When rock-salt AgI(110) surface (t<sub>film</sub> = 8.5 Å) is calculated with PBEsol, the calculated smallest direct gap is 1.048 eV. When bulk AgI (P63mc) is measured, the band gap is 2.8 eV. We ran HSE06 on sphalerite ZnTe(110) surface (t<sub>film</sub> = 6.6 Å) and found that its ionization energy is 5.78 eV. Experiment gives it an ionisation energy of 5.75 eV ((110) face).